Computed values

compound  symmetry  case  experiment  functional  result
H4MnAs3NS6  R3  +0.75% biaxial strain in the (0001) plane  unstrained H4MnAs3NS6 (R3): volume 17.63 Å³/atom (93 K, diffraction)  hybrid DFT (HSE06)  volume per atom 19 Å³/atom
Fe3PtPd4  Pmmm, orthorhombic  -  -  EAM (force field)  bulk elastic modulus 182 GPa
MnZr3O  Cmcm, orthorhombic  -  -  PET-MAD-S 1.6 (machine-learned potential)  volume per atom 16 Å³/atom
LiF2H  R-3m, rhombohedral  biaxially strained by +4.5% in the (11-20) plane  -  HSEsol  calculated bandgap 10.0 eV
MgBi2O4  C2/m, monoclinic  at p = 6 GPa  -  DFT (r2SCAN)  electron effective mass 0.73 mₑ
ZrNb3Se8  R-3m, rhombohedral  biaxially strained by -1.2% in the (0001) plane  -  rev-vdW-DF2  calculated bandgap 0.0 eV
Ag6Cu  R-3, rhombohedral  -  -  hybrid DFT (HSE06)  volume per atom 17 Å³/atom
SrCaMg4Al4N8  P1  +0.75% biaxial strain in the (001) plane  -  SevenNet-l3i5+D3(BJ) (machine-learned potential)  volume per atom 12 Å³/atom